1. CoNiB (Pnma): r2SCAN meta-GGA shear modulus 106.7 GPa, Young's modulus 282 GPa
2. Li₅NbO₄ (P2₁/m, monoclinic): r2SCAN meta-GGA formation energy -2.17 eV/atom
3. Ti₅FePd₁₄ (P4/m, tetragonal): r2SCAN meta-GGA formation energy -0.60 eV/atom
4. VCo₃Pd₂ (Pmmm, orthorhombic), double counting: fixed, bands: pbesol, kelvin: 600: PBEsol+DMFT at 600 K with a fixed double counting, paramagnetic paramagnet's gap by DMFT 0.0 eV, mass enhancement by DMFT 2.92, electronic heat capacity coefficient γ by DMFT, per formula unit 97.5 mJ/(mol K²), paramagnet's largest lasting local moment along one axis by DMFT 1.20 μB, largest instantaneous local moment along one axis by DMFT 2.06 μB
5. CoTcO₃ (R3c, rhombohedral): r2SCAN meta-GGA calculated least direct gap 1.03 eV
6. TiIrF5 (Cm): r2SCAN+U (remark: the magnetic order is undecided) largest atomic moment 0.84 μB, magnetisation 0.09 T
7. B5C2 (Cc): r2SCAN meta-GGA shear modulus 243 GPa, Young's modulus 554 GPa
8. Li3NbO4 (P4122): r2SCAN meta-GGA formation energy -2.62 eV/atom
9. NbIrCu (Pnma, orthorhombic), (013) surface: r2SCAN meta-GGA work function 4.52 eV
10. Ta₂O₂N (P2₁/m, monoclinic), no spin: r2SCAN meta-GGA volume 11.8 Å³/atom
11. SrInAlO₄ (Pnma, orthorhombic): r2SCAN meta-GGA volume 12.6 Å³/atom
12. CoGa₂O₅ (P1̄, triclinic): r2SCAN+U largest atomic moment 1.08 μB, magnetisation 0.00 T, lead of parallel spins over the best other order -13 meV per magnetic atom
13. NiPd₆Sn (P4/mmm, tetragonal): DFT (PBEsol) volume 14.7 Å³/atom
14. hexagonal Ge2Sb2Te5 (P-3m1): r2SCAN+D4 volume 30.1 Å³/atom
15. Ge2ON2 (Pnnm): r2SCAN meta-GGA shear modulus 60 GPa, Young's modulus 127 GPa
16. Sr₂LaSi (C2/c, monoclinic): r2SCAN meta-GGA (remark: the magnetic order is undecided) magnetic moment 0.04 μB/atom
17. Fe₂AlSn (P4/nmm, tetragonal): r2SCAN meta-GGA formation energy -0.06 eV/atom
18. Ti₆CuGa (Pm3̄, cubic): r2SCAN meta-GGA formation energy -0.20 eV/atom
19. MnCoNi₂Ge₂ (Pmma, orthorhombic): r2SCAN meta-GGA density 8.62 g/cm³, energy above competing phases 122 meV/atom, cohesive energy 4.34 eV/atom, states at Fermi level 0.55 per eV per atom
20. orthorhombic perovskite NdRhO₃: r2SCAN meta-GGA volume 12.2 Å³/atom [expt.: volume = 12.01 Å³/atom (294 K, diffraction)]
21. AgZn2InSe3S (P1), light: sun, lifetime: 1, gap: HSE06, bands: semilocal: HSE06, with r2SCAN's spin-orbit correction calculated band gap in the cell 1.52 eV
22. Ba₃Zn₃N₄ (P1̄, triclinic): r2SCAN meta-GGA formation energy -0.37 eV/atom
23. GdFe₃Be₂ (P6/mmm, hexagonal): r2SCAN meta-GGA largest atomic moment 7.39 μB, magnetisation 0.18 T, size of the spin polarisation at Fermi level 43 %, lead of parallel spins over the best other order -126 meV per magnetic atom
24. CaIn2As2 (R-3m): r2SCAN+rVV10 magnetic moment 0.00 μB/atom
25. CaIr₅Si₃ (Cmcm, orthorhombic): r2SCAN meta-GGA formation energy -0.63 eV/atom
26. Co₃Au (P3̄, trigonal): r2SCAN meta-GGA magnetic moment 1.38 μB/atom
27. TiV2O4 (Cm): r2SCAN+U formation energy -2.64 eV/atom
28. Cu₂RuO₆ (Pbcn, orthorhombic): r2SCAN meta-GGA volume 9.8 Å³/atom
29. SnGeTe₂ (R3̄m, rhombohedral): r2SCAN+rVV10 magnetic moment 0.00 μB/atom
30. Sc₂MnAlBi (P1, triclinic): r2SCAN+rVV10 density 5.69 g/cm³, energy above competing phases 154 meV/atom, cohesive energy 4.07 eV/atom, states at Fermi level 0.54 per eV per atom
31. wurtsalt ZnZrN2 (P3m1): AFQMC on the volume (with the RPA's size correction) bulk modulus by AFQMC 193 GPa, volume by AFQMC 12.32 Å³ per atom, correction by AFQMC to the volume 0.3 %
32. Fe₆ZnAlC₂ (R3̄m, rhombohedral), (011̄2) surface: r2SCAN meta-GGA surface energy 1.95 J/m2